First-principles data

[optB88-vdW] Pt3 Se5 Te1 (Cm), -0.8% biaxial strain in the (010) plane: average DOS within approximately ±0.2 eV of the Fermi level = 0.260 states/eV per atom
[GGA-PBEsol] Al3 N4 Sc1 (Cm): effective mass of electrons = 0.31 m_e
[GGA-PBEsol] Zn4SSe2Te (Pmm2): atomic volume = 22.9 A^3/atom
[r2SCAN meta-GGA] Zn3TlPAs2 (P-6m2), -0.5% biaxial strain in the (0001) plane: average DOS within approximately ±0.2 eV of the Fermi level = 0.399 states/eV per atom, elastic strain energy = 0.484 meV/atom, average in-plane stress (tensile positive) = -0.721 GPa
[HSE06@PBE] Br1 Cs1 F2 Tl1 (Imm2), +2% uniaxial strain along [001] (remark: doubtful: the step to a band edge, which was taken from another method's bands, may not hold here): computed minimum vertical band gap = 3.469 eV
[PET-OMat-S (machine-learned potential)] cubic BaF2 (Fm-3m): atomic volume = 20.7 A^3/atom [experiment: volume 19.86 Å³/atom (diffraction)]
[r2SCAN meta-GGA] Cr1 N2 Nb1 (P4/mmm): average DOS within approximately ±0.2 eV of the Fermi level = 0.466 states/eV per atom, average vF = 5.706 10⁵ m/s, degree of spin polarisation around EF = 18.45 %, highest spin magnetic moment among all atomic sites = 3.062 μB
[PET-OMAD-S (machine-learned potential)] Mo1 N4 W2 Zr1 (P3m1): atomic volume = 10.4 A^3/atom
[MACE-MPA-0 (machine-learned potential)] Co1 Fe2 Ni1 (P4/mmm): softest optical mode frequency at q = 0 (negative if unstable) = 166.9 cm⁻¹
[GFN1-xTB (tight binding)] Ge1 N4 Si2 (Pm), +1% biaxial strain in the (001) plane (remark: doubtful): effective mass of electrons = 0.86 m_e
[SCAN] O6 Pb1 Sr1 Ti2 (P4/mmm) (remark: doubtful): effective mass of electrons = 0.66 m_e
[rev-vdW-DF2] marcasite-type RuSb2 (Pnnm), -1% biaxial strain in the (001) plane: atomic volume = 22.1 A^3/atom [experiment: unstrained RuSb2 (Pnnm): volume 21.05 Å³/atom (diffraction)]